Computed values

When the (110) surface plane of cubic Na3Bi (5.4 Å thin film) is calculated with MS2, the ionization potential is 2.97 eV.
We ran AM05 on a C-for-Ge substitution (C_Ge) (site 4 of 6) in Ge6STe5 (space group P1, #1) (substituted fraction x = 1/12) (remark: doubtful: it includes the strain energy of another functional's geometry) and found that its substitution energy is 4.05 eV.
We ran rev-vdW-DF2 on Ge2Sb2S5 (space group P-3m1, #164) and found that its mean electron mass is 0.22 electron masses.
When the (001) surface of MnP-type NiSi (space group Pnma) (13.8 Å film) is calculated with PBE, the density of states within about 0.2 eV of the Fermi level is 0.394 states/eV per atom.
When the (11-20) surface plane of GaAl3N3P (space group P3m1, #156) (8.3 Å thin film) is calculated with revPBE, the ionization potential is 4.39 eV.
We ran PBE on the (100) surface plane of HfPtGe2 (space group Pmn21, #31) (7.7 Å thin film) and found that its density of states within about 0.2 eV of the Fermi level is 0.644 states/eV per atom.
We ran PBE on the (10-10) surface plane of wurtzite AlSb (7.6 Å thin film) and found that its calculated band gap is 1.09 eV. Experimentally, bulk AlSb (phase not stated) has a band gap of 1.6 eV (indirect, approximate absorption edge, optical absorption).
We ran WC on the (010) surface plane of Co4HfZrSi4 (space group C2/m, #12) (7.4 Å thin film) and found that its work function is 4.36 eV.
We ran PBE on Ga substituting for Si (next to 4 Ni) in CoNi3Si8 (space group Pmmm) (1 in 16) and found that its density of states within about 0.4 eV of the Fermi level is 0.177 states/eV per atom.
When Fe2VN3 (space group P3m1, #156) is calculated with MACE-MPA-0 (machine-learned potential), the lowest optical phonon at the zone centre (negative if imaginary) is 67.95 cm⁻¹.
We ran PBEsol on a (001) film of MnS (about 12 Å thick) (remark: not the ground state) and found that its lattice constant a is 3.500 Å, its mean distance to the nearest neighbour is 2.437 Å and its height between the outermost atoms is 10.04 Å.
We ran MACE-MPA-0 (machine-learned potential) on Ag3Pd (space group Pm-3m, #221) and found that its transverse speed of sound in a polycrystal is 1.873 km/s and its elastic Debye temperature is 242.3 K.
We ran PET-OMat-S (machine-learned potential) on Al2In4As5P (space group P1, #1) and found that its bulk modulus is 56 GPa.
When InGaAl6As8 (space group Imm2, #44) is calculated with GFN1-xTB (tight binding), the energy of mixing from GaAl3As4 and InAl3As4 in the Amm2 structure is -11.42 meV/atom.
When a 2D sheet of Pt2SSe3 (space group Pm, #6) (1-layer-thick film) is calculated with LDA (remark: doubtful), the electron affinity is 4.52 eV.
When Li2InGaO4 (space group P-3m1, #164) is calculated with PBEsol, the mean electron mass is 0.31 electron masses.
When the (11-20) surface plane of In2Ga3As4Sb (space group R3m, #160) (4.2 Å thin film) is calculated with LDA, the electron affinity is 3.83 eV.
When the (110) surface plane of Co2Al5 (space group C2/m, #12) (10.4 Å thin film) is calculated with PBE, the work function is 4.36 eV.
When the (11-20) surface plane of MgBi (space group P-6m2, #187) (7.3 Å thin film) is calculated with LDA (remark: doubtful: it includes the strain energy of another functional's geometry), the surface energy is 0.48 J/m².
When In4AsP3 (space group P-43m) is calculated with PBEsol, the energy of formation is -0.20 eV per atom.
When a Cd-for-Ga substitution (Cd_Ga) (next to 1 P and 3 Sb) in Ga2PSb (space group R3m, #160) (25% Cd doping) is calculated with PBEsol, the density of states within about 0.4 eV of the Fermi level is 0.175 states/eV per atom.
We ran HSEsol on the neutral Se vacancy (V_Se) in Mo2S3Se (space group P3m1, #156) (24-site supercell) and found that its calculated widest gap near the Fermi level is 0.781 eV and its calculated gap between filled and empty levels is 0.781 eV. Experiment gives Mo2S3Se (alloy, P63/mmc) an optical gap of 1.79 eV (1 layer, photoluminescence).
We ran PBEsol on the (010) surface plane of HfGeO4 (space group Cmmm, #65) (6.7 Å thin film) and found that its electron affinity is 5.73 eV.
When a neutral Ga vacancy (10-fold site) in PdGa5 (space group I4/mcm) (48-atom cell, Ga-rich) is calculated with r2SCAN (remark: doubtful), the defect formation energy is 0.33 eV.